First-principles data

At the DFT-PBEsol level, Cd2SnS2Te (P3m1, No. 156) (on the lattice of Pb2SnS2Te) (remark: without LO-TO splitting) shows a highest Γ-point phonon frequency of 229 1/cm.

According to evGW0@r2SCAN, K2AlInO4 (P2/m, No. 10) has a calculated smallest valence-to-conduction band gap at the same k-point of 5.435 eV.

According to DFT-PBEsol, W2N (P63/mmc, No. 194) (+1.5% biaxial strain in the (10-10) plane) has a mean atomic volume of 12.2 Å³/atom.

According to PET-OMat-S (machine-learned potential), Sc2AlP (Cmcm, No. 63) has an E_form of -0.92 eV atom⁻¹.

At the DFT-PBEsol level, CrMo2Co6Zn3 (Cmmm) shows a Debye temperature from elastic constants of 495.3 K.

According to DFT (LDA), InP (I4/m, No. 87) (at 1 GPa) has an electronic DOS in a window of about ±0.2 eV centered on the Fermi energy of 0.394 states/eV per atom.

At the MACE-MPA-0 (machine-learned potential) level, MgY2SiN4 (I-42m) shows an E_form of -1.20 eV atom⁻¹.

According to MS2, Y3RhAl3Sn2 (P-62m, No. 189) has a mean atomic volume of 21.5 Å³/atom.

At the DFT-PBEsol level, CoRu3Ni4 (P4/mmm) shows a mean atomic volume of 11.6 Å³/atom.

According to DFT-HSE06, BaRuF6 (R-3m, No. 166) has a calculated band-gap energy of 2.43 eV.

At the DFT-HSE06 level, Sr2Ag (I4/mmm, No. 139) (remark: doubtful: it includes the strain energy of another functional's geometry) shows an E_form of -0.15 eV atom⁻¹.

According to PBEsol+D3, BeAg2SiS4 (I-42m, No. 121) has a hole effective mass (harmonic mean over directions) of 1.145 m₀.

At the DFT-r2SCAN level, K2SCl4I2 (I4/m, No. 87) shows an εs of 9.4.

According to DFT-PBEsol, CaO2 (C2/c, No. 15) (+1% uniaxial strain along [010]) has a mean atomic volume of 12.2 Å³/atom.

According to DFT-r2SCAN, MnPt2Ni2 (C2/m, No. 12) has a total magnetic moment per atom of 1.13 Bohr magnetons per atom.

According to DFT-PBEsol, LiScO2 (I41/amd, No. 141) has a mean atomic volume of 10.0 Å³/atom.

According to MACE-MPA-0 (machine-learned potential), Ag2LaYSe4 (P2/m, No. 10) has an E_form of -1.22 eV atom⁻¹.

According to DFT-HSE06, antiperovskite Mg3NSb has a calculated smallest valence-to-conduction band gap at the same k-point of 1.540 eV. In experiments on Mg3NSb (Pm-3m), the smallest direct gap is 1.3 eV (film, 295 K, optical absorption onset).

According to AM05, CoO (Cmc21) has a total magnetic moment per atom of 0.00 Bohr magnetons per atom.

According to rSCAN, RbAgMgCl4 (I4mm, No. 107) has an E_form of -1.63 eV atom⁻¹.

According to rev-vdW-DF2, ScPS2 (Cm) has a hole effective mass (harmonic mean over directions) of 0.717 m₀.

At the DFT-PBEsol level, HgTe (P3221, No. 154) (+1.2% shear strain between [11-20] and [0001]) shows a calculated smallest valence-to-conduction band gap at the same k-point of 0.551 eV. When unstrained HgTe (F-43m) is measured, the band gap is 0.0 eV (300 K).

At the PET-OMat-S (machine-learned potential) level, ZnIn2Se4 (P-42m) shows a lowest optical phonon frequency at Γ (imaginary shown as negative) of 55.54 1/cm.

According to r2SCAN+SOC, NbRuCu (I4mm, No. 107) has an E_form of -0.13 eV atom⁻¹.

According to PET-OMat-S (machine-learned potential), RuIn3 (P42/mnm, No. 136) (-2.4% biaxial strain in the (110) plane) has an orientation-averaged phonon thermal conductivity at room temperature of 3.371 W m⁻¹ K⁻¹, a phonon thermal conductivity perpendicular to the c-axis at room temperature of 3.655 W m⁻¹ K⁻¹, a c-axis component of the lattice thermal conductivity tensor at room temperature of 2.802 W m⁻¹ K⁻¹ and a mean phonon thermal conductivity κph at room temperature, excluding phonon-isotope scattering of 3.384 W m⁻¹ K⁻¹. In experiments on unstrained RuIn3 (P42/mnm), the thermal conductivity is 2 W/(m K) (polycrystal, 290 K, steady state). In experiments on unstrained RuIn3 (P42/mnm), the thermal conductivity is 5.5 W/(m K) (300 K, less the electrons' part, lattice part).

According to PET-MAD-S 1.6+D3(BJ) (machine-learned potential), Sn3S4Se2 (C2/m, No. 12) has an E_form of -0.54 eV atom⁻¹.

At the DFT-HSE06 level, In3AlSe6 (R3, No. 146) (+1.5% biaxial strain in the (0001) plane) shows a calculated band-gap energy of 0.34 eV.

At the DFT-PBEsol level, InWN3 (P21/m, No. 11) shows an E_form of -0.11 eV atom⁻¹.

At the DFT-PBEsol level, MoRhCu4 (F-43m, No. 216) shows an intraband plasma frequency ωp (isotropic average) of 3.702 eV, a direction-averaged ρλ of 10.88 10⁻¹⁶ Ω m², a ν_VRH of 0.318, a longitudinal acoustic velocity (polycrystalline average) of 5.770 km/s, a transverse wave speed cT in a polycrystalline solid of 2.979 km/s and a Debye temperature from elastic constants of 431.6 K.

According to HISS, Sc4BiSb3Se4 (I4mm) has an electronic DOS in a window of about ±0.4 eV centered on the Fermi energy of 0.347 states/eV per atom.

According to DFT-PBEsol, CsRbZn2P2 (P-3m1, No. 164) has a lowest optical phonon frequency at Γ (imaginary shown as negative) of 47.27 1/cm.

At the PET-OMAD-S (machine-learned potential) level, MgCu (Cmcm, No. 63) shows an E_form of -0.04 eV atom⁻¹.